First-principles data

| crystal | symmetry | case | method | calculated E$_{g}$^dir [eV] | observed |
|---|---|---|---|---|---|
| YAl$_{2}$N$_{3}$ (yttrium aluminum nitride) | Immm | - | hybrid DFT (HSE06) | 3.247 | - |
| BaSrHfSnO$_{6}$ | P4/nmm | - | DFT (r2SCAN) | 3.248 | - |
| wurtzite GaP | - | -0.75% (0001) biaxial strain | DFT (r2SCAN) | 1.874 | GaP (P63mc): band gap 2.19 eV (nanostructure, film, 10 K, photoluminescence excitation) |
| LiBiO$_{3}$ (lithium bismuth oxide) | R$\bar{3}$c | - | revTPSS | 0.880 | LiBiO3 (Pccn): optical gap 1.8 eV (diffuse reflectance) |